Calculated properties

At the LDA level, Ca2PdPt5Al4 (Cmmm) (remark: doubtful) shows a density of states within about 0.4 eV of the Fermi level of 0.262 states/eV per atom.
According to HSE06, Li3TaO4 (P2/c) has a computed widest gap near the Fermi level of 6.189 eV and a computed gap between filled and empty levels of 6.189 eV. Experiment gives Li3TaO4 (alloy, Fm-3m) a band gap of 4.65 eV.
At the r2SCAN level, Cd substituting for Ta in Ta3Sn (Pm-3n) (1 in 24) shows a substitution energy of 1.1 eV.
According to r2SCAN+SOC, the (100) tetragonal YTaGe surface (P4/nmm) (4.0 Å film) has a surface energy of 1.8 J/m².
At the PBEsol level, the (100) surface of ErCo2Si2 (I4/mmm) (7.6 Å film) shows a surface energy of 2.3 J/m².
At the PBEsol level, the (110) surface of Li8Pb3 (C2/m) (12.1 Å film) shows a surface energy of 0.8 J/m².
According to HSE06, a neutral P vacancy (V(P)) (site 2 of 3) in orthorhombic Ga6NP5 (C222) (24-atom cell, from the pure elements) (remark: doubtful: it includes the strain energy of another functional's geometry) has a defect formation energy of 3.2 eV.
According to PBEsol, tetragonal strontium titanium trioxide (remark: doubtful) has a hole mass (harmonic mean over directions) of 1.515 m_e.
At the PBEsol level, triclinic PbCd2Hg2Se5 (P1) shows a lattice constant a of 4.359 Å, a lattice constant b of 6.175 Å and a lattice constant c of 11.80 Å.
According to BEEF-vdW, the (11-20) rhombohedral Al4NP3 surface (R3m) (3.7 Å film) has an electron affinity of 3.7 eV.
According to PBEsol, the (100) tetragonal AgBGeO4 surface (I-4) (12.1 Å film) has an electron affinity of 4.0 eV.
At the LDA (VWN) level, a Cd-on-Ge substitution (Cd(Ge)) in cubic Fe3Ge (Pm-3m) (1 in 8) shows a density of states within about 0.4 eV of the Fermi level of 0.935 states/eV per atom, a spin polarisation near the Fermi level of -50.78 %, a net spin moment of the cell of 50.88 μB and a largest spin moment on one atom of 2.166 μB.
According to r2SCAN, the (100) tetragonal BZrN2Cl surface (I-4m2) (7.8 Å film) has an ionization potential of 6.7 eV.
At the r2SCAN level, the (110) monoclinic BaCuSn surface (C2/m) (8.3 Å film) (remark: doubtful: this method may have relaxed the cell to another structure than the given one) shows a work function of 2.2 eV.
At the PBEsol level, monoclinic Au8CuGe2 (C2/m) shows a density of states within about 0.4 eV of the Fermi level of 0.301 states/eV per atom.
According to PET-OMat-S (machine-learned potential), neutral antisite Hf on the Zr sublattice (Hf(Zr)) in hexagonal HfZrCTe (P6_3mc) (32-atom cell, from the pure elements) has a defect formation energy of 0.2 eV.
At the HSE06 level, Bi substituting for Zn (site 2 of 2) in Zn3WN4 (Pmn21) (1 in 12) shows a lattice constant a of 6.577 Å, a lattice constant b of 5.767 Å, a lattice constant c of 5.390 Å, a mean distance from the doped site to its 4 nearest neighbours of 2.391 Å and a change in volume per atom of 3.932 %.
According to HSE06, the (110) surface of TiPdZnAl (F-43m) (6.5 Å film) has a density of states within about 0.2 eV of the Fermi level of 0.444 states/eV per atom.
According to HSE06, Al11InSb12 (Cm) has an energy of formation of 0.0 eV per atom.
According to PBEsol, TaRu2 (Fd-3m) has a density of states within about 0.4 eV of the Fermi level of 1.141 states/eV per atom.
According to r2SCAN+D3(BJ), Cd2Sn2PSb3 (C2) (remark: doubtful: it includes the strain energy of another functional's geometry) has an energy of formation of -0.1 eV per atom.
According to r2SCAN, a Ti-on-Al substitution (Ti(Al)) in tetragonal zinc aluminum selenide (I4_1/amd) (1 in 8) has a net spin moment of the cell of 1 μB and a largest spin moment on one atom of 0.859 μB.
According to PBEsol, the (001) surface of CsZnBr3 (C2/m) (17.4 Å film) has a computed band gap of 3.8 eV.
At the PET-OMat-S (machine-learned potential) level, the (100) tetragonal HfNiSi2 surface (P4/nmm) (3.7 Å film) shows a surface energy of 1.7 J/m².